Calculated properties

[MACE-MPA-0 (machine-learned potential)] GeAl2O4 (Ama2): volume per atom = 14.5 Å^3/atom
[PET-OMAD-S (machine-learned potential)] Ga2AlAs3 (gallium aluminum arsenide) (I-4m2): volume per atom = 22.8 Å^3/atom
[PET-OMAD-S (machine-learned potential)] ordered Ga1.5Al0.5NSb (Cmm2): volume per atom = 18.4 Å^3/atom
[r2SCAN meta-GGA] AgBiOSe (P4/nmm), under biaxial strain of +1.5% in the (110) plane: volume per atom = 19.5 Å^3/atom
[rev-vdW-DF2] CdI2-type HfSe2, under biaxial strain of -0.75% in the (0001) plane: volume per atom = 24.6 Å^3/atom
[r2SCAN meta-GGA] ordered MgSe0.5Te0.5 (I-42d), under biaxial strain of +2.4% in the (001) plane: volume per atom = 30.2 Å^3/atom
[AM05] Rb2AuBr3Cl (Amm2): volume per atom = 36.8 Å^3/atom
[HISS] inverse Heusler Mn2RuSn, under biaxial strain of -0.5% in the (111) plane: volume per atom = 15.9 Å^3/atom
[r2SCAN meta-GGA] AgAlSe2 (silver aluminum selenide) (R-3m): volume per atom = 23.1 Å^3/atom; vs measured: AgAlSe2 (I-42d): volume = 23.83 Å³/atom (diffraction)
[PET-OMat-S (machine-learned potential)] CdZn3Se2Te2 (R3m): volume per atom = 28.2 Å^3/atom
[r²SCAN+D3(BJ)] Pd3TeS2Se3 (P3m1): volume per atom = 19.5 Å^3/atom
[r²SCAN+SOC] WSnO4 (tungsten tin oxide) (Pnna), under biaxial strain of +2.25% in the (100) plane: volume per atom = 14.2 Å^3/atom; vs measured: unstrained WSnO4 (Pnna): volume = 13.65 Å³/atom (diffraction)
[HISS] In3N2P (I-4m2): volume per atom = 18.0 Å^3/atom
[HSE06 hybrid DFT] TiMo2Zr6N3 (titanium molybdenum zirconium nitride) (C2/m): volume per atom = 16.6 Å^3/atom
[r2SCAN meta-GGA] YNiGe (yttrium nickel germanide) (P4/nmm): volume per atom = 18.4 Å^3/atom
[DFT (PBEsol)] tetragonal LaVO4: volume per atom = 14.9 Å^3/atom; vs measured: LaVO4 (P21/c): volume = 13.91 Å³/atom (diffraction)
[DFT-LDA] MgSn3O4 (Pmm2): volume per atom = 16.7 Å^3/atom
[DFT (PBEsol)] Be3Zn3S5Se (P3m1): volume per atom = 17.1 Å^3/atom
[HSEsol] Zr2S (zirconium sulfide) (P63/mmc), [0001] axis strained uniaxially by +1.5%: volume per atom = 19.8 Å^3/atom
[HSEsol] YScSb (P4/nmm): volume per atom = 24.8 Å^3/atom
[SOGGA] ordered Cd0.5Zn0.5S0.75Te0.25 (R3m): volume per atom = 23.6 Å^3/atom
[r2SCAN meta-GGA] ScLiSSe (R3m): volume per atom = 21.3 Å^3/atom
[r²SCAN+D3(BJ)] Ga2Br4ICl (Cm): volume per atom = 28.5 Å^3/atom
[r2SCAN meta-GGA] MoPt2-type VPt2, under biaxial strain of +2% in the (001) plane: volume per atom = 14.7 Å^3/atom; vs measured: unstrained VPt2 (Immm): volume = 14.39 Å³/atom (diffraction)
[r²SCAN+D3(BJ)] SrCdCu4O6 (Pmm2), +2.4% biaxial strain in the (001) plane: volume per atom = 12.6 Å^3/atom
[r2SCAN meta-GGA] Y-Au-Ga compound YAu2Ga3 (P6/mmm): volume per atom = 18.7 Å^3/atom
[PET-MAD-S 1.6 (machine-learned potential)] PtRhB2 (platinum rhodium boride) (I-4m2): volume per atom = 13.3 Å^3/atom
[r2SCAN meta-GGA] Sr3Ta2O8 (strontium tantalum oxide) (R-3m): volume per atom = 15.7 Å^3/atom
[r²SCAN+SOC] Zn5AgSi (zinc silver silicide) (P4/mmm): volume per atom = 15.6 Å^3/atom
[DFT-LDA] InGaAl3As5 (Imm2): volume per atom = 23.2 Å^3/atom
[PET-OMat-S (machine-learned potential)] ordered Sc0.25Ga0.25Al0.5N (Cmmm), P = 16 GPa: volume per atom = 9.0 Å^3/atom
[HSE06 hybrid DFT] RbCdCl3 (P63/mmc): volume per atom = 30.2 Å^3/atom; vs measured: RbCdCl3 (Pnma): volume = 26.90 Å³/atom (diffraction)